Simulation summary

Within r2SCAN meta-GGA, RuIr₃ (#139) is found to have a Ru 4d projected DOS at the Fermi level (states/eV per Ru atom) of 0.94 and an Ir 5d projected DOS at the Fermi level (states/eV per Ir atom) of 0.73.
Within r2SCAN meta-GGA, GeSi3O8 (P3221) is found to have a r2SCAN band gap without spin-orbit coupling of 5.74 eV.
Within r2SCAN+rVV10, C₁₅H₁₇Br₂FeN₂O₃ (#2) is found to have a 2p orbital population per N atom (occupied states) of 3.5, an occupied N 2p band centre relative to the VBM of -5.34 eV, a 1s orbital population per H atom (occupied states) of 0.7, an occupied H 1s band centre relative to the VBM of -6.06 eV, a 3d orbital population per Fe atom (occupied states) of 5.8 and an occupied Fe 3d band centre relative to the VBM of -4.15 eV.
AgPb(SeO₃)₂ (#15) was studied in r2SCAN meta-GGA, where its 4p orbital population per Se atom (occupied states) equals 2.1, its occupied Se 4p band centre relative to the VBM equals -5.26 eV, its 2p orbital population per O atom (occupied states) equals 4.9 and its occupied O 2p band centre relative to the VBM equals -3.22 eV.
Na₂MgMn₂O₆ (#12) was studied in HSE06 hybrid DFT, where its calculated energy gap equals 3.8 eV.
BaPt₃Au₂ (#191) was studied in r2SCAN meta-GGA, where its reflectivity (450 nm) equals 51 %, its reflectivity (550 nm) equals 57 %, its reflectivity (633 nm) equals 60 % and its reflectivity (650 nm) equals 60 %.
Within r2SCAN meta-GGA, K2ZnSi (Cmcm) is found to have an electron DOS mass mde of 1.2 m₀, a NC (300 K) of 3.2e+19 cm⁻³, an energy separation to the next conduction band of 0.62 eV, a mh of 1.1 m₀, a valence band DOS mass of 1.2 m₀ and an effective valence band density of states (300 K) of 3.3e+19 cm⁻³.
Li₂VWO₆ (#1) was studied in r2SCAN+U, where its V/N equals 10 A^3/atom.
Li2PaTe3 (C2/m) was studied in HSE06 hybrid DFT, where its calculated energy gap equals 1.9 eV.
Experimentally, Ca2B2O5 (P21/c) has a volume of 11.98 Å³/atom (diffraction). Within r2SCAN meta-GGA, Ca₂B₂O₅ (#14) is found to have a V/N of 12 A^3/atom.
Within r2SCAN meta-GGA, FeCoP₂ (#26) is found to have a shortest Fe–P distance of 2.18 Å and a shortest Co–P distance of 2.20 Å.
Ca₃ZnAl (#63) was studied in r2SCAN meta-GGA, where its plasma frequency equals 3.83 eV, its root mean square (RMS) electron velocity on the Fermi surface equals 5.00 ×10⁵ m/s, its ρ0 × λ equals 18.0 ×10⁻¹⁶ Ω m², its smallest intraband plasma frequency equals 3.69 eV, its Drude plasma energy (maximum over directions) equals 4.10 eV and its ρ × λ (best axis) equals 16.0 ×10⁻¹⁶ Ω m².
BaCaCrF7 (P2/c) was studied in r2SCAN+U, where its principal component of the electric field gradient at the barium site equals 7.56 ×10²¹ V/m², its ηQ(Ba) equals 0.54, its magnitude of e²qQ/h at the Ba site equals 43.1 MHz, its highest pure quadrupole resonance frequency of barium equals 22.6 MHz, its principal component of the electric field gradient at the chromium site equals -0.72 ×10²¹ V/m² and its ηQ(Cr) equals 0.82.
Within r2SCAN meta-GGA, Pt₅Ga (#65) is found to have a ρλ along the worst axis of 13.7 ×10⁻¹⁶ Ω m².
In the lab, Tb3Se4 (I-43d) shows a volume of 23.60 Å³/atom (diffraction). Within r2SCAN meta-GGA, Tb₃Se₄ (#220) is found to have a V/N of 23 A^3/atom.
Within r2SCAN meta-GGA, ordered Ge₀.₁₂₅Si₀.₈₇₅ (#215) is found to have a ratio of bulk modulus to shear modulus of 1.39, a longitudinal sound velocity of 8.20 km s⁻¹, a vt of 4.96 km s⁻¹, an average sound speed v_avg of 5.48 km s⁻¹, a characteristic Debye temperature Θ of 597 K and an amorphous limit of the lattice thermal conductivity of 1.3 W/(m K).